First-principles data

o-HfO2 (Pca2₁, polar) (unstrained) was studied in DFT-LDA, where its lattice constant a equals 5.182 Å, its lattice parameter b equals 4.977 Å and its lattice constant c equals 4.997 Å.
layered h-GaN (constrained flat) with 12.5 cat.% Zn and charge-compensating nitrogen vacancies (4.17% of N sites) (relaxed lattice parameters and positions (zero stress), one Ga42Zn6N46 SQS, no configurational averaging) was studied in DFT (PBEsol) (remark: not checked against measurements), where its lattice constant a equals 3.336 Å and its lattice constant c equals 4.666 Å.
Within r2SCAN meta-GGA, Mg in No. 139 (remark: in this method it relaxed into a higher symmetry; the lattice has imaginary phonons at 295 K in one or more functionals) is found to have an a of 3.179 Å and a lattice parameter c of 4.498 Å.
Within r2SCAN meta-GGA, Lu- and Ta-codoped o-ZrO2 (Pca2₁), Lu at 12.5% and Ta at 12.5% of the cation sublattice (relaxed lattice parameters and positions (zero stress), one Zr24Lu4Ta4O64 SQS, no configurational averaging) (remark: not checked against measurements) is found to have a lattice constant a of 5.284 Å, a lattice parameter b of 5.069 Å and a lattice constant c of 5.099 Å.
Within DFT (PBEsol), polar orthorhombic (Pca21) HfO2 with Gd on 6.25% of the cation sites and compensating vacancies on 1.56% of the O sites ((111) layer biaxially strained by -3%, one Hf30Gd2O63 quasirandom cell, no configurational averaging) (remark: not checked against measurements) is found to have a lattice constant a of 5.175 Å, a lattice parameter b of 4.988 Å and a lattice constant c of 5.044 Å.
wurtzite Al0.75Sc0.25N doped with Si (6.25% of cation sites), charge-compensated by cation vacancies (2.08% of cation sites) ((0001) layer biaxially strained by -2%, one Al32Sc12Si3N48 quasirandom cell, no configurational averaging) was studied in r2SCAN meta-GGA (remark: not checked against measurements), where its lattice constant a equals 3.151 Å and its lattice constant c equals 5.096 Å.
Within r2SCAN+rVV10, perovskite-type SrTiO3 co-doped on the Ti sublattice with 1 Zn and 2 Ta per 4 formula units (most favorable arrangement found, cell and ions relaxed, space group P1, referred to pseudo-cubic axes a ≤ b ≤ c) (remark: not checked against measurements) is found to have an a of 3.962 Å, a b of 3.963 Å, a lattice parameter c of 3.979 Å, a V_cell/Z of 62.47 Å³, a ⟨B–X–B⟩ angle (B = octahedral cation, X = bridging anion) of 165.5 degrees and a maximum lattice angle deviation from 90° of 0.2 degrees.
Within DFT-LDA, Y-doped wurtzite Al0.75Sc0.25N with Y on 12.5% of cation sites (relaxed lattice parameters and positions (zero stress), one Al30Sc12Y6N48 SQS, no configurational averaging) (remark: not checked against measurements) is found to have a lattice constant a of 3.304 Å and a lattice constant c of 4.949 Å.
In-doped wurtzite AlN with In on 16.7% of cation sites ((0001) layer biaxially strained by -2%, one Al40In8N48 quasirandom cell, no configurational averaging) was studied in r2SCAN+rVV10 (remark: not checked against measurements), where its lattice constant a equals 3.109 Å and its lattice constant c equals 5.159 Å.
polar orthorhombic (Pca2_1) Hf0.5Zr0.5O2, Nb on 12.5% of cation sites, compensating cation vacancies on 3.12% of cation sites (relaxed lattice parameters and positions (zero stress), one Zr14Hf13Nb4O64 SQS, no configurational averaging) was studied in HSE06 hybrid DFT (remark: not checked against measurements), where its lattice constant a equals 5.263 Å, its lattice parameter b equals 5.021 Å and its lattice constant c equals 5.065 Å.
anatase TiO2:La,H (2 La replacing Ti, 2 interstitial H, 8-formula-unit cell) (lowest-energy configuration found, relaxed to zero stress, space group P-1, parent anatase axes with a ≤ b) was studied in r2SCAN+rVV10 (remark: not checked against measurements; the anatase cell is partly reconstructed), where its a equals 3.729 Å, its b equals 3.974 Å, its lattice parameter c equals 10.916 Å, its V_cell/Z equals 39.64 Å³ and its maximum lattice angle deviation from 90° equals 10.7 degrees.
Within DFT (PBEsol), AlN (wurtzite), Mg content 8.33% and Hf content 8.33% of cation sites ((0001) layer biaxially strained by -1%, one Al40Mg4Hf4N48 quasirandom cell, no configurational averaging) (remark: not checked against measurements) is found to have a lattice constant a of 3.148 Å and a lattice constant c of 5.043 Å.
polar orthorhombic (Pca21) ZrO2 with Sr on 3.12% of the cation sites and compensating vacancies on 1.56% of the O sites (stress-free, one quasi-random Zr31SrO63 cell) was studied in HSE06 hybrid DFT (remark: not checked against measurements), where its lattice constant a equals 5.279 Å, its lattice parameter b equals 5.064 Å and its lattice constant c equals 5.107 Å.
GaN (wurtzite), Sr content 25% and Sn content 25% of cation sites (relaxed lattice parameters and positions (zero stress), one Ga24Sr12Sn12N48 SQS, no configurational averaging) was studied in HSE06 hybrid DFT (remark: not checked against measurements), where its lattice constant a equals 3.470 Å and its lattice constant c equals 5.512 Å.
layered hexagonal GaN alloyed with B (8.33% of the cation sublattice), flat layers imposed (lattice-matched in plane to wurtzite (0001), biaxially strained by 0%, one SQS supercell (Ga44B4N48)) was studied in r2SCAN meta-GGA (remark: not checked against measurements), where its lattice constant a equals 3.132 Å and its lattice constant c equals 5.273 Å.
wurtzite ZnO doped with Ge (4.17% of cation sites), charge-compensated by cation vacancies (4.17% of cation sites) (relaxed lattice parameters and positions (zero stress), one Zn44Ge2O48 SQS, no configurational averaging) was studied in DFT-LDA (remark: not checked against measurements), where its lattice constant a equals 3.188 Å and its lattice constant c equals 5.144 Å.
anatase TiO2 with 3 Ge for Ti in 8 formula units (one quasi-random cell, stress-free, space group P2, the ideal anatase cell's axes a ≤ b) was studied in r2SCAN+rVV10 (remark: not checked against measurements), where its a equals 3.739 Å, its b equals 3.739 Å, its lattice parameter c equals 9.429 Å, its V_cell/Z equals 32.96 Å³ and its maximum lattice angle deviation from 90° equals 0.2 degrees.
TiO2 (rutile) ((100) film strained 25% of the way to the lattice of SnO2, space group Pnn2, the ideal rutile cell's axes) was studied in DFT-LDA (remark: not checked against measurements), where its a equals 4.463 Å, its b equals 4.595 Å, its lattice parameter c equals 2.987 Å and its V_cell/Z equals 30.63 Å³.
Within r2SCAN+rVV10, a rutile TiO2 supercell (16 formula units) with 1 Sc substituting for Ti and 1 F for O (lowest-energy configuration found, relaxed to zero stress, space group Cm, parent rutile axes with a ≤ b) (remark: not checked against measurements) is found to have an a of 4.601 Å, a b of 4.601 Å, a lattice parameter c of 2.967 Å, a V_cell/Z of 31.39 Å³ and a maximum lattice angle deviation from 90° of 0.3 degrees.
Within r2SCAN+rVV10, Sc-doped wurtzite AlN with Sc on 41.7% of cation sites ((0001) layer biaxially strained by -3%, one Al28Sc20N48 quasirandom cell, no configurational averaging) (remark: not checked against measurements) is found to have a lattice constant a of 3.209 Å and a lattice constant c of 5.184 Å.
In-doped rutile TiO2 with 2 In replacing Ti and 2 interstitial Li per 8 formula units (most stable of the configurations tested, unstressed C2 structure, axes as in ideal rutile with a ≤ b) was studied in DFT-LDA (remark: not checked against measurements), where its a equals 4.749 Å, its b equals 4.800 Å, its lattice parameter c equals 2.974 Å, its V_cell/Z equals 33.84 Å³ and its maximum lattice angle deviation from 90° equals 3.0 degrees.
AlN, layered hexagonal, buckling suppressed by constraint, cation-site dopants Ca (16.7%) and Ta (8.33%) (relaxed lattice parameters and positions (zero stress), one Al36Ca8Ta4N48 SQS, no configurational averaging) was studied in r2SCAN meta-GGA (remark: not checked against measurements), where its lattice constant a equals 3.457 Å and its lattice constant c equals 4.290 Å.
Within r2SCAN meta-GGA, Nb2OsB2 in No. 128 is found to have an a of 5.899 Å and a lattice parameter c of 6.864 Å.
Within r2SCAN meta-GGA, zinc blende Al0.67Sc0.33N with Lu on 4.17% of the cation sites (stress-free, one quasi-random Al30Sc16Lu2N48 cell) (remark: not checked against measurements) is found to have a lattice constant a of 4.568 Å.
In-doped wurtzite AlN with In on 4.17% of cation sites (relaxed lattice parameters and positions (zero stress), one Al46In2N48 SQS, no configurational averaging) was studied in r2SCAN meta-GGA (remark: not checked against measurements), where its lattice constant a equals 3.124 Å and its lattice constant c equals 5.013 Å.
Within r2SCAN+rVV10, Sc-doped wurtzite GaN with Sc on 58.3% of cation sites (relaxed lattice parameters and positions (zero stress), one Sc28Ga20N48 SQS, no configurational averaging) is found to have a lattice constant a of 3.463 Å and a lattice constant c of 4.884 Å.
wurtzite Al0.500Mg0.250Hf0.250N, 180° domain wall, (10-10) wall plane (zigzag IDB*, single disorder realization, 216 sites) was studied in r2SCAN+rVV10, where its cell length a (monodomain) equals 3.316 Å and its c-axis lattice constant of the single-domain state equals 5.001 Å.
Within DFT-LDA, Sr-alloyed rock-salt MgO containing 2 Sr in place of Mg per 16 formula units (one quasi-random cell, stress-free, space group Fmmm, pseudocubic axes a ≤ b ≤ c) (remark: not checked against measurements) is found to have an a of 4.309 Å, a b of 4.309 Å, a lattice parameter c of 4.315 Å, a V_cell/Z of 20.03 Å³ and a maximum lattice angle deviation from 90° of 0.5 degrees.
anatase TiO2:Ga,H (2 Ga replacing Ti, 2 interstitial H, 8-formula-unit cell) (energetically preferred among sampled configurations, mechanically free, P21 structure, axes a ≤ b of the anatase parent cell) was studied in DFT-LDA (remark: not checked against measurements), where its a equals 3.700 Å, its b equals 3.700 Å, its lattice parameter c equals 9.668 Å, its V_cell/Z equals 33.08 Å³ and its maximum lattice angle deviation from 90° equals 0.3 degrees.
AlB2-type BaGa2 was studied in DFT (PBEsol), where its a equals 4.375 Å and its lattice parameter c equals 5.028 Å. Experimentally, BaGa2 (P6/mmm) has a = 4.432, c = 5.082 Å (Guinier powder XRD).
RP-phase Sr3Ti2O7 with 4 Ba_Sr per 2 f.u. (lowest arrangement found, stress-free, space group Fmm2, the ideal Ruddlesden-Popper cell's axes a ≤ b) was studied in DFT (PBEsol) (remark: not checked against measurements), where its a equals 3.950 Å, its b equals 3.950 Å, its lattice parameter c equals 20.978 Å, its V_cell/Z equals 163.68 Å³, its ⟨B–X–B⟩ angle (B = octahedral cation, X = bridging anion) equals 175.9 degrees and its maximum lattice angle deviation from 90° equals 0.1 degrees.
Within DFT-LDA, polar orthorhombic (Pca21) HfO2 with Al on 6.25% of the cation sites and compensating vacancies on 1.56% of the O sites ((111) layer biaxially strained by -1%, one Hf30Al2O63 quasirandom cell, no configurational averaging) (remark: not checked against measurements) is found to have a lattice constant a of 5.144 Å, a lattice parameter b of 4.951 Å and a lattice constant c of 4.961 Å.